According to BEEF-vdW, a (100) slab of Mn$_2$YGe$_2$ (space group No. 139) (slab thickness = 7.8 Å) has a net magnetization of 0.85 μB/atom.
At the DFT-r2SCAN level, a neutral N interstitial in InMg$_7$ (space group No. 12) (32-atom host supercell) shows a D(E) averaged from about 0.4 eV below to about 0.4 eV above E$_F$ of 0.374 states/eV per atom.
According to DFT-PBEsol, Ir$_4$Mn (space group No. 87) (remark: not the ground state) has an elastic modulus C$_{13}$ of 208.6 GPa, an elastic modulus C$_{33}$ of 496.0 GPa, an elastic modulus C$_{44}$ of 256.9 GPa, a largest atomic spin magnetic moment of 2.052 μB, a ν$_{VRH}$ of 0.223 and a longitudinal acoustic velocity (polycrystalline average) of 5.386 km s⁻¹.
According to DFT-HSE06, Pt substituting for Pd in Y2PdAs2 (space group P63mc) (1 in 8) has a substitution energy of -0.07 eV.
According to HSE12+SOC, the (010) surface of Pb3SnSSe3 (space group Cm) (8.5 Å film) (remark: doubtful: it includes the strain energy of another functional's geometry) has a γ$_{surf}$ of 0.15 J m-2.
At the DFT-r2SCAN level, Zn$_4$Rh$_2$GeSi (space group No. 187) shows a unit-cell edge length a of 4.082 angstrom, a unit-cell edge length c of 8.202 angstrom, a theoretical density of 7.969 g/cm3, a mean nearest-neighbour (NN) spacing of 2.495 angstrom and a shortest interatomic distance of 2.357 angstrom.
At the DFT-PBEsol level, Cd at the Mn position in NiMnBaP$_2$ (space group No. 119) (site fraction 1/5) shows a D(E) averaged from about 0.4 eV below to about 0.4 eV above E$_F$ of 0.647 states/eV per atom.
At the DFT-HSE06 level, a (001) slab of Ni$_4$SrP$_2$ (space group No. 136) (slab thickness = 7.0 Å) (remark: doubtful: it includes the strain energy of another functional's geometry) shows a γ$_{surf}$ of 1.39 J m-2.
According to DFT-PBEsol, a (111) slab of Ga$_2$Sc$_6$N (space group No. 225) (slab thickness = 10.0 Å) has a D(E) averaged from about 0.2 eV below to about 0.2 eV above E$_F$ of 1.128 states/eV per atom.
At the PBEsol+DMFT level, AuNiPd$_2$ (space group No. 166) shows a largest persistent d-electron local moment in the paramagnet of 0.878 μB and a maximum equal-time d-shell moment of 1.056 μB.
At the DFT-HSE06 level, a (100) slab of Al$_2$Ni$_3$Co$_2$ (space group No. 12) (slab thickness = 7.5 Å) (remark: doubtful: it includes the strain energy of another functional's geometry) shows a γ$_{surf}$ of 2.03 J m-2.
At the DFT-r2SCAN level, Zr2TaC2N (space group P3m1) shows a formation energy of -1.20 eV/atom.
At the DFT-PBEsol level, NbTa$_5$ (space group No. 166) shows a D(E) averaged from about 0.4 eV below to about 0.4 eV above E$_F$ of 0.971 states/eV per atom and a mixing energy relative to Nb and Ta in the Fd$\bar{3}$m structure of -10.91 meV atom⁻¹.
According to GFN1-xTB (tight binding), SiGe7 (space group Cm) has a D(E) averaged from about 0.4 eV below to about 0.4 eV above E$_F$ of 0.092 states/eV per atom and a mixing energy relative to Si and Ge in the P63/mmc structure of -18.31 meV atom⁻¹.
At the DFT-PBEsol level, In$_2$PSb (space group No. 122) shows a K$_0$ of 53 GPa.
According to DFT (LDA), a (0001) thin film of Ni$_2$Fe$_7$ (roughly 7 Å in thickness, a {111} face of the cubic parent, outermost iron substituted with ruthenium) has a net magnetization of 1.15 μB/atom.
According to DFT-PBEsol, the (100) surface of GaMoO4F (space group P4/nmm) (16.9 Å film) has a theoretical E$_{gap}$ of 3.00 eV.
According to DFT-r2SCAN, Bi$_2$MgCaCs$_2$ (space group No. 115) has an average volume per atom of 42.0 Å³/atom.
At the r2SCAN+rVV10 level, Rh at the P position (site 1 of 5) in beryllium diphosphide (BeP$_2$) (space group No. 15) (site fraction 1/16) shows a substitution energy of 1.42 eV.
According to DFT-HSE06, a neutral Y-on-Au antisite defect (next to 6 Au and 8 Y) in InAu$_5$Y$_4$ (space group No. 123) (40-atom host supercell) (remark: doubtful: the average over energy may be far from the value at the Fermi level itself, and can even change the other way) has a D(E) averaged from about 0.4 eV below to about 0.4 eV above E$_F$ of 0.481 states/eV per atom.
As measured, undoped Ca3V2O8 (R3c) has a band gap of 3.55 eV (powder, UV-vis diffuse reflectance). According to DFT-HSE06, Te at the Ca position (site 2 of 2) in calcium orthovanadate (Ca$_3$V$_2$O$_8$) (space group No. 12) (site fraction 1/12) has a theoretical largest E$_g$ near the Fermi energy of 1.912 eV, a theoretical occupied-unoccupied gap of 1.912 eV and a total magnetic moment per cell of 2 μB.
According to SevenNet-0 (machine-learned potential), B2 MoW (space group Pm-3m) has an average volume per atom of 16.1 Å³/atom.
At the r2SCAN+rVV10 level, a neutral Zn vacancy in Zn2CrAl3O8 (space group R-3m) (28-atom cell) (remark: doubtful: the run may have ended in a false, metastable or unconverged electronic or spin state) shows a largest atomic spin magnetic moment of 2.139 μB.
At the r2SCAN+rVV10 level, Sb at the Mo position (site 1 of 3) in SnMo$_3$S$_7$Te (space group No. 156) (16.7% Sb doping) shows a D(E) averaged from about 0.4 eV below to about 0.4 eV above E$_F$ of 0.127 states/eV per atom.
At the DFT-r2SCAN level, S substituting for Br (next to 3 Pb) in a sheet of CaPb2Br6 (1 in 18) shows an EA of 6.51 eV.
At the mBEEF level, PtRaBr$_3$Cl$_3$ (space group No. 8) shows a hole effective mass m$_h$* harmonically averaged over directions of 2.029 mₑ and a ΔE$_{mix}$ vs. R$\bar{3}$m RaPtCl$_6$ and R$\bar{3}$m RaPtBr$_6$ of 4.489 meV atom⁻¹.
At the SevenNet-l3i5 (machine-learned potential) level, a (100) slab of Ru$_2$USi$_2$ (space group No. 139) (slab thickness = 4.1 Å) (remark: not the ground state; doubtful: this method may have relaxed the cell to another structure than the given one) shows a γ$_{surf}$ of 1.78 J m-2.
According to DFT-r2SCAN, CoNb$_6$Ta$_2$ (space group No. 71) has an average volume per atom of 17.1 Å³/atom.
According to r2SCAN+rVV10, NiNb$_2$Ge$_2$ (space group No. 12) (remark: doubtful: it includes the strain energy of another functional's geometry) has a formation energy of -0.49 eV/atom.
In experiments on Co2MnSi (Fm-3m), the ordered moment is 3.57 μB (Heusler, for Mn). According to DFT (LDA), Heusler Co$_2$MnSi (space group No. 225) has a D(E) averaged from about 0.4 eV below to about 0.4 eV above E$_F$ of 0.554 states/eV per atom, a spin polarization near E$_F$ of 12.04 % and a largest atomic spin magnetic moment of 2.849 μB.
According to DFT-HSE06, Rh at the Cd position in chalcopyrite cadmium tin arsenide (site fraction 1/8) has a theoretical occupied-unoccupied gap of 0.000 eV.
At the DFT (LDA) level, the (111) surface of Ca2RuH6 (space group Fm-3m) (8.2 Å film) shows an EA of 1.64 eV.